Calculated properties

Al2NP in R3m
functional: PBE
mean atomic volume: 15.3 A^3/atom

ordered Sn0.25Ge0.375Si0.375 in P1, neutral antisite Ge on the Sn sublattice (next to 2 Ge, 1 Si and 1 Sn), 32-atom cell, chemical potentials of the pure elements
functional: PBE
remark: doubtful: it includes the strain energy of another functional's geometry
formation energy E_f: -0.31 eV

Al4GeO8 in C2/m, (001) surface, 22.7 Å film
functional: r²SCAN
EA: 4.05 eV

tantalum monoboride (TaB), thin film exposing the (001) face, ca. 8 Å thick, outermost tantalum exchanged for niobium
functional: BLYP
electron work function: 3.21 eV

Co3NiSi8 in Pm-3m, substitutional As on the Si site, with 12.5% arsenic
functional: PBEsol
N(E) within ~0.4 eV of E_F: 0.254 states/eV per atom

AuNa2 in I4/mcm
functional: LDA
remark: doubtful: it includes the strain energy of another functional's geometry
heat of formation: -0.24 eV/atom

wurtzite indium antimonide (11-20), slab thickness = 4.7 Å
functional: PBEsol
ionisation energy: 5.05 eV
observed: InSb (F-43m): ionisation energy 4.77 eV (photothreshold)

aluminum monoxycarbide (Al2CO) in R3m, (11-20) surface plane, slab thickness = 9.7 Å
functional: HSEsol
calculated E_g: 0.90 eV

ordered Sn0.5Si0.5O2 in Cmmm
functional: PBE0@PBE
calculated E_g^dir: 4.402 eV

Sb2Se3, neutral Se vacancy (site 2 of 3) in a sheet, 30-atom cell
functional: HSE06@PBE
remark: doubtful
ionisation energy: 5.21 eV

SnGeTe2Se2, sheet
functional: MACE-MPA-0 (machine-learned potential)
heat of formation: -0.10 eV/atom

ordered Si0.5Ge0.25Sn0.25 in R3m
functional: PBE
remark: doubtful
N(E) within ~0.2 eV of E_F: 0.056 states/eV per atom

ordered InP0.75Sb0.25 in P-43m
functional: r²SCAN
mean atomic volume: 27.9 A^3/atom

GeMg2O6Ti in R3
functional: PBEsol
crystal density: 4.402 g/cm3
mean nearest-neighbor separation: 1.903 Å
unit-cell parameter a: 5.017 Å
unit-cell edge length c: 13.76 Å
average distance between Ge and its 6 nearest neighbours: 1.923 Å
average distance between Ti and its 6 nearest neighbours: 1.975 Å

ordered Mg0.5Cd0.5Te (11-20) in R3m, slab thickness = 11.6 Å
functional: PBE+D3
ionisation energy: 5.53 eV

AlAs3Ga2 in Cm, neutral antisite As on the Ga sublattice, 30-atom simulation cell
functional: HSE06
calculated ε(lowest unoccupied) − ε(highest occupied): 0.990 eV

C2TaV (10-10) in R-3m, slab thickness = 5.3 Å
functional: LDA
N(E) within ~0.2 eV of E_F: 0.499 states/eV per atom

Co6NiRuSi16 in Fm-3m
functional: PBE
remark: doubtful: it includes the strain energy of another functional's geometry
heat of formation: -0.43 eV/atom

strontium manganite (SrMnO3) in P6_3/mmc
functional: PBEsol
remark: not the ground state
largest local magnetic moment (spin contribution): 2.387 Bohr magnetons
observed: SrMnO3 (Pm-3m): ordered moment 2.6 μB (for Mn, 77 K, neutron diffraction)

indium arsenide (InAs), thin film exposing the (110) face, ca. 13 Å thick, outermost arsenic exchanged for antimony
functional: r2SCAN+D3(BJ)-ATM
ionisation energy: 4.75 eV

ordered Mg0.5Zn0.5SiO3 in I222
functional: PBE0
remark: doubtful: it includes the strain energy of another functional's geometry
energy of mixing ΔE_mix (reference states: ZnSiO3 and MgSiO3, both in space group Ibam): -3.813 meV/atom

α-cesium chloride in Pm-3m, substitutional Ba on the Cs site, with 12.5% barium
functional: PBE
remark: doubtful
total spin magnetic moment of the cell: 0.334 Bohr magnetons
largest local magnetic moment (spin contribution): 0.108 Bohr magnetons

Mo2Si8TaW in Pmmm
functional: revTPSS
N(E) within ~0.4 eV of E_F: 0.214 states/eV per atom

Cd2Cl6Hg in C2/m, 2D sheet, 2L
functional: PBEsol+D3(BJ)
calculated E_g^dir: 2.742 eV